Mo2STe3 [C2/m], sheet, 3 layers by HSE06 (remark: doubtful) => VBM depth below vacuum 5.2 eV
(111)-oriented ReRb2I6 surface [No. 225], 6.5 Å slab by r2SCAN+SOC (remark: not the ground state; doubtful: it includes the strain energy of another functional's geometry) => surface energy 0.1 J/m2
BaCaSb [P4/nmm], neutral Sb vacancy, 24-atom cell by HSE06 => density of states within about 0.4 eV of the Fermi energy 1.036 states/eV per atom
(001)-oriented Au2Tm surface [No. 139], 4.5 Å slab by PBEsol+SOC => calculated band gap 0.0 eV
rock-salt ZrC, lead at the zirconium position, 1 of 16 replaced by rev-vdW-DF2 (remark: doubtful: it includes the strain energy of another functional's geometry) => substitutional energy 8.0 eV
L12 Al3Ti [No. 221], vanadium at the titanium position, 1 of 8 replaced by WC (remark: doubtful: it includes the strain energy of another functional's geometry) => substitutional energy 1.0 eV
(110)-oriented SnCa3Se4 surface [No. 123], 14.7 Å slab by PBEsol => calculated direct gap E_g,dir 0.645 eV
Cu2LaAsP [No. 63] by r²SCAN => volumetric mass density 6.913 g/cm3, mean NN distance 2.529 Å, lattice parameter a 5.642 Å, b lattice parameter 11.29 Å, unit-cell edge length c 5.609 Å, average distance d_avg from P to the 4 nearest atoms 2.343 Å
La2OS2 [No. 36] by PBEsol (remark: without LO-TO splitting) => highest phonon wavenumber at q = 0 (without LO–TO splitting) 387 cm^-1
Sn2IrMn2Sc3Ge [No. 6] by PBEsol+DMFT => long-time d-shell moment in the paramagnet (maximum over sites) 3.420 μB, largest instantaneous d-shell moment m_inst 3.589 μB
AuCaSb [No. 186] by PBEsol => atomic volume 24 Å³ per atom; vs expt.: AuCaSb (P63/mmc): volume = 23.85 Å³/atom (diffraction)
(010)-oriented PdIrLa2 surface [No. 11], 8.7 Å slab by PBEsol => mean NN distance 2.809 Å, vertical distance between the film's topmost and bottommost nuclei 6.492 Å, minimum interatomic distance 2.726 Å
La8PdSn2 [C2/m], (001) surface, 12.9 Å film by r²SCAN => surface energy 0.9 J/m2
(100)-oriented CuLi5O4 surface [No. 2], 9.9 Å slab by HSE06 => VBM depth below vacuum 5.4 eV
(100)-oriented AlIn2ScN4 surface [No. 82], 9.6 Å slab by r2SCAN+D3(BJ) => surface energy 3.2 J/m2
V2NiCu [P4/mmm], (110) surface, 8.8 Å film by r2SCAN+rVV10 => calculated band gap 0.0 eV
AuPdSrAsSb [No. 129] by rVV10 => density of states within about 0.4 eV of the Fermi energy 0.414 states/eV per atom
(100)-oriented La7Sr surface [No. 71], 7.4 Å slab by PBEsol => surface energy 0.8 J/m2
(110)-oriented ZnHgSSe surface [No. 17], 12.2 Å slab by HISS => electron affinity (EA) 4.2 eV
GaSF [No. 58] by HISS => calculated direct gap E_g,dir 5.241 eV, hole conductivity effective mass (directional harmonic mean) 1.382 m₀
In2Cu2TeSeS2 [No. 1] by vdW-DF2 => atomic volume 27 Å³ per atom
AlFe3 [No. 63] by PBEsol => calculated band gap 0.0 eV; vs expt.: AlFe3 (Fm-3m): band gap = 0 eV (metallic, no gap)
(110)-oriented Mg3Ba surface [No. 225], 22.0 Å slab by vdW-DF-cx => calculated band gap 0.0 eV
NiRuLaAs2 [No. 129] by r2SCAN-L (remark: doubtful: it includes the strain energy of another functional's geometry) => formation energy -0.9 eV atom⁻¹
Ga4Se3S [No. 26], two-dimensional structure, number of layers: 1 by LDA (remark: doubtful) => electron affinity (EA) 4.2 eV
(010)-oriented Al4TaTi surface [No. 63], 18.2 Å slab by r²SCAN => density of states within about 0.2 eV of the Fermi energy 0.432 states/eV per atom
Ba2CN2Br2 [C2/m] by HSE06 => m_e* 0.43 m₀
CoCaLiH6, (110)-oriented film, roughly 9 angstroms thick by r²SCAN => electron affinity (EA) 2.7 eV
HfNb6Mo2, (001) film, about 9 Å thick (on the ordered crystal's own axes) by HSE06 => E_vac − E_F 3.6 eV
Cu5Zn2Al [I4/mmm], (100) surface, 9.3 Å film by r²SCAN (remark: doubtful) => density of states within about 0.2 eV of the Fermi energy 0.260 states/eV per atom
Al4Ba7Ge9 [No. 42], neutral missing barium atom (13-fold site), 40-atom host supercell by r2SCAN+SOC => density of states within about 0.4 eV of the Fermi energy 0.276 states/eV per atom
CaSr2AsPO8 [No. 160] by r²SCAN => atomic volume 13 Å³ per atom